Calculations on tetragonal MnCo2Ni (P4/mmm) with MS1 (remark: doubtful) yield a volume of 12 Å³ per atom.

With HSE06, we obtain for rhombohedral CaBi2TiO6 (R3) (external pressure of 16 GPa) a calculated smallest direct gap of 3.836 eV.

Calculations on monoclinic SnGe4Si7 (Cm) with LDA yield a volume of 22 Å³ per atom.

Calculations on rhombohedral Co2PtAl4 (R-3m) (R-3m ordering, 50% unlike pairs) with BEEF-vdW (remark: doubtful: it includes the strain energy of another functional's geometry) yield an energy of formation of -0.6 eV per atom.

Calculations on hexagonal W3TaSe8 (P-6m2) with HSE06+D3(BJ) yield a calculated band gap of 0.0 eV.

Calculations on monoclinic Cd5Pb3S7Te (Cm) with GLLB-SC yield a calculated band gap of 2.9 eV.

Calculations on Al6GaP4As3 (R3m) (+1.6% biaxial strain in the (0001) plane, other dimensions held) with PBEsol yield a mean electron mass of 0.34 electron masses.

Calculations on tetragonal CrCo2PdN (P4/mmm) (uniaxially strained by +2.4% along [001]) with LDA yield a net moment of 1.0 μB per atom.

Calculations on hexagonal NaAlAsH (P63mc) with r2SCAN yield a shear modulus (Hill average) of 27.74 GPa, a Young's modulus (Hill average) of 67.43 GPa, an elastic constant C11 of 106.6 GPa, an elastic constant C12 of 30.70 GPa and an elastic constant C13 of 17.48 GPa.

With r2SCAN-L, we obtain for Rb2MnFeC6N6 (Fm-3m) (+1% uniaxial strain along [111]) a calculated band gap of 0.0 eV.

As measured, FeCo2Sn (Fm-3m) has a saturation moment per atom of 1.295 μB (film, 5 K, magnetometry). Calculations on tetragonal FeCo2Sn (P4/mmm) (+1.6% (001) biaxial strain, out-of-plane dimension fixed) with optPBE-vdW yield a net moment of 1.4 μB per atom.

Calculations on trigonal Ba2PbTe3 (P-3m1) with r2SCAN yield an elastic Debye temperature of 173.1 K.

With HSE06+D3, we obtain for PoBiBr (P3m1) (+2% uniaxial strain along [11-20]) a lattice constant a of 4.352 Å, a lattice constant c of 6.540 Å, a density of 7.616 g/cm³, a mean distance to the nearest neighbour of 3.097 Å, a shortest distance from Bi to its first shell of neighbours of 3.079 Å and a longest distance from Bi to its first shell of neighbours of 3.136 Å.

Calculations on monoclinic ordered NbHfS3.5Te0.5 (Pm) with HSE06+D3(BJ) yield a density of states within about 0.4 eV of the Fermi level of 0.411 states/eV per atom.

In experiments on unstrained URe2 (P63/mmc), the volume is 18.24 Å³/atom (diffraction). With MACE-MPA-0 (machine-learned potential), we obtain for hexagonal URe2 (uniaxially strained by +1% along [0001]) a volume of 18 Å³ per atom.

With LDA, we obtain for cubic CaFe3O4 (Pm-3m) (parallel spin alignment) a volume of 10 Å³ per atom.

With vdW-DF-C09, we obtain for orthorhombic Ni3PtAg5 (Imm2) (nonmagnetic calculation) a density of states within about 0.4 eV of the Fermi level of 1.159 states/eV per atom.

Calculations on Mg3ZnN2O (P4/mmm) with RPA@r2SCAN yield an energy of formation of -1.3 eV per atom.

Calculations on monoclinic PdAuAg2Sn6 (P2) with PBEsol yield a volume of 23 Å³ per atom.

Calculations on tetragonal Nb7Cr (I4/mmm) with HSE06 yield a calculated band gap of 0.0 eV.

In the lab, C5FeO5 (C2/c) at ambient pressure shows a volume of 16.01 Å³/atom (diffraction). With HSE06+D3, we obtain for monoclinic C5FeO5 (C2/c) (external pressure of 3 GPa) a volume of 13 Å³ per atom.

With r2SCAN, we obtain for orthorhombic Ni5Ag3 (Pmm2) a density of 9.775 g/cm³, a mean distance to the nearest neighbour of 2.525 Å, a lattice constant a of 2.673 Å, a lattice constant b of 8.546 Å, a lattice constant c of 4.590 Å and a mean distance from the Ni site to its 12 nearest neighbours of 2.632 Å.

With PBEsol, we obtain for tetragonal BaAgPTe4 (I-4) a mean electron mass of 0.86 electron masses.

With PBEsol, we obtain for monoclinic Sr2MgAl3 (Cm) an elastic Debye temperature of 332.9 K.

With PBEsol, we obtain for tetragonal Mg5Zr3 (I4/mmm) (-4.5% biaxial strain parallel to (001)) a volume of 21 Å³ per atom.

With r2SCAN, we obtain for WNi3 (P63/mmc) (+3.6% biaxial strain in the (11-20) plane, other dimensions held) a calculated band gap of 0.0 eV.

Calculations on tetragonal MgRh5P (P4/mmm) with optB86b-vdW (remark: doubtful: it includes the strain energy of another functional's geometry) yield an energy of formation of -0.3 eV per atom.

With MACE-MPA-0 (machine-learned potential), we obtain for rhombohedral Ga2CO (R-3m) (remark: without LO-TO splitting) a top optical phonon of 518 cm⁻¹.

Calculations on Al4PAs3 (Amm2) with B3PW91 yield a calculated band gap of 2.6 eV.

With HSE12s+SOC, we obtain for RuNi5Si6 (Pmm2) a volume of 11 Å³ per atom.

Calculations on orthorhombic ordered Ga0.8Al0.2As0.6Sb0.4 (Imm2) (+1.5% biaxial strain parallel to (100)) with r2SCAN yield a calculated band gap of 0.4 eV.

Calculations on cubic EuPd5 (F-43m) with r2SCAN yield a calculated band gap of 0.0 eV.